Calculations on Mn2Sb2O7 in P3121 with DFT-HSE06 yield a calculated Eg^dir of 2.22 eV and a calculated Eg (with SOC) of 1.87 eV. With DFT-HSE06, we obtain for C20H40CoN4O12 in #2 a calculated Eg^dir of 3.69 eV. With DFT-HSE06, we obtain for LiLaBe2H8 in #147 a calculated Eg^dir of 4.36 eV and a calculated Eg (with SOC) of 4.23 eV. With DFT-r2SCAN, we obtain for K3Sr2OsO6 in #12 a calculated Eg^dir of 1.70 eV and a calculated Eg (with SOC) of 1.44 eV. Calculations on ZnSnP2 (zinc tin diphosphide) in #115 with DFT-HSE06 yield a calculated Eg^dir of 1.35 eV, a calculated Eg (with SOC) of 1.26 eV and a calculated Eg^dir (with SOC) of 1.32 eV. Experimentally, ZnSnP2 (I-42d) has a band gap of 1.66 eV. Experimentally, ZnSnP2 (chalcopyrite, I-42d) has a band gap of 1.66 eV (at Γ). Calculations on MoO3 (molybdic anhydride) in #176 with DFT-r2SCAN yield a calculated Eg^dir of 3.33 eV. When MoO3 (orthorhombic alpha-MoO3, Pnma) is measured, the smallest direct gap is 3.2 eV (nanostructure, diffuse reflectance spectroscopy). Calculations on KLi2PaBr8 in C2/m with DFT-HSE06 yield a calculated Eg^dir of 2.60 eV, a calculated Eg (with SOC) of 2.39 eV and a calculated Eg^dir (with SOC) of 2.42 eV. With r2SCAN+rVV10, we obtain for CsTlAgI3 in P21/m a calculated Eg^dir of 2.86 eV and a calculated Eg (with SOC) of 2.66 eV. Calculations on RbLaUS4 in #74 with DFT-HSE06 yield a calculated Eg^dir of 2.57 eV. With DFT-HSE06, we obtain for Rb4N2Cl3 in #15 a calculated Eg^dir of 1.87 eV. Calculations on La6CmO12 in R-3 with DFT-r2SCAN yield a calculated Eg^dir of 0.99 eV. With DFT-HSE06, we obtain for CsCdCmSe3 in #63 a calculated Eg^dir of 3.01 eV and a calculated Eg (with SOC) of 2.81 eV. With DFT-HSE06, we obtain for YAcFe2O6 in #8 a calculated Eg^dir of 3.61 eV and a calculated Eg (with SOC) of 3.59 eV. Calculations on Pb(N3)Br in #62 with DFT-HSE06 yield a calculated Eg^dir of 3.83 eV, a calculated Eg (with SOC) of 2.97 eV and a calculated Eg^dir (with SOC) of 3.30 eV. With DFT-HSE06, we obtain for RbReCl6 in #15 a calculated Eg^dir of 0.99 eV. Calculations on CrNbF6 in #2 with r2SCAN+U yield a calculated Eg^dir of 1.00 eV. With DFT-HSE06, we obtain for Ca6AsN2Br3 in #12 a calculated Eg^dir of 2.91 eV and a calculated Eg (with SOC) of 2.90 eV. Calculations on CsICl3 in #139 with DFT-HSE06 yield a calculated Eg^dir of 2.37 eV, a calculated Eg (with SOC) of 2.00 eV and a calculated Eg^dir (with SOC) of 2.00 eV. Calculations on Ba2CrS4 in #62 with DFT-HSE06 yield a calculated Eg^dir of 1.60 eV. With r2SCAN+U, we obtain for CaFe2SnO6 in #146 a calculated Eg^dir of 2.74 eV and a calculated Eg (with SOC) of 2.60 eV. With DFT-HSE06, we obtain for HgRu2O6 in #162 a calculated Eg^dir of 1.56 eV. Calculations on NaCaSmBr6 in #163 with DFT-HSE06 (remark: 4f levels left out) yield a calculated Eg^dir of 5.28 eV. Calculations on RbPu(AsO4)2 in #2 with DFT-HSE06 yield a calculated Eg^dir of 2.76 eV. With DFT-HSE06, we obtain for KLiN2H4S2O6 in #4 a calculated Eg^dir of 7.38 eV and a calculated Eg (with SOC) of 7.30 eV.